Calculated properties

1. KBiTe2 [R-3m, no. 166], in the unit cell of TlBiTe2: HSE06@PBE calculated smallest direct gap 1.818 eV
2. ScGa2AlO6 [R3, no. 146]: GGA-PBE calculated smallest direct gap 3.847 eV
3. NaHZnSiO4 [P212121, no. 19], (100) plane strained biaxially by +1.5%: PBE+D3(BJ) calculated smallest direct gap 3.580 eV
4. MgGeSSe [R3m, no. 160]: GW (G₀W₀@PBE) calculated smallest direct gap 1.613 eV
5. GaAl5P5Sb [Cm]: GGA-PBE calculated smallest direct gap 0.887 eV
6. Cu2In2S3Se [C2, no. 5], in the unit cell of Cu2Ga2S3Se: GGA-PBEsol calculated smallest direct gap 0.252 eV; vs expt.: CuInSe0.5S1.5 (alloy, I-42d): band gap = 1.33 eV (film, 295 K, optical transmission)
7. akimotoite (magnesium metasilicate) [R-3, no. 148]: GGA-PBE calculated smallest direct gap 6.643 eV; vs expt.: MgSiO3 (enstatite, Pbca): band gap = 8.8 eV (300 K, normal-incidence specular reflectance)
8. Be2AsI [P3m1]: PBE+D3(BJ) calculated smallest direct gap 2.008 eV
9. BC2N [P2221, no. 17]: HSE06@PBE calculated smallest direct gap 3.357 eV
10. SnGeO2 [P4/nmm, no. 129]: LDA calculated smallest direct gap 1.922 eV
11. HfZr3O8 [Cmmm], at 6 GPa: HSE06@PBE calculated smallest direct gap 5.511 eV
12. monoclinic silver carbonate, uniaxial [010] strain of -2.4%, laterally clamped: GW (G₀W₀@PBE) calculated smallest direct gap 2.644 eV